Calculated properties

r2SCAN+rVV10 predicts that BaIn2P2 in P63/mmc has a volume of 27.8 Å³/atom. Experimentally, BaIn2P2 (P21/m) has a volume of 26.92 Å³/atom (90 K, diffraction).
r2SCAN+rVV10 gives Bi$_{6}$Mo$_{2}$O$_{15}$ in P1 a volume of 15.2 Å³/atom.
r2SCAN predicts that CdZnTe2 in I-42d has a volume of 31.7 Å³/atom.
r2SCAN+rVV10 gives SrPdCu in Imma a volume of 19.1 Å³/atom.
revTPSS predicts that Pt$_{4}$CdGa$_{4}$Si$_{3}$ in R3m has a volume of 17.3 Å³/atom.
r2SCANh predicts that Lu$_{7}$GeNb$_{7}$WO$_{32}$ in P1 has a volume of 11.9 Å³/atom.
r2SCAN predicts that LaNiSi2 in Cmcm has a volume of 18.0 Å³/atom.
r2SCAN gives Ti$_{4}$SiC$_{3}$ MAX phase a volume of 11.6 Å³/atom.
r2SCAN+rVV10 gives Y$_{8}$Ge$_{5}$Sb in I$\bar{4}$ a volume of 25.0 Å³/atom.
r2SCAN gives ordered Hf$_{0.5}$Zr$_{0.5}$O$_{2}$ in P$\bar{4}$m2 a volume of 11.2 Å³/atom.
r2SCAN gives HfAs$_{2}$O$_{7}$ in P2$_{1}$ a volume of 15.4 Å³/atom.
HSEsol gives lithium niobate-type MgGeO$_{3}$ a volume of 9.2 Å³/atom. Experiment gives MgGeO3 (C2/c) a volume of 10.88 Å³/atom (293 K, diffraction).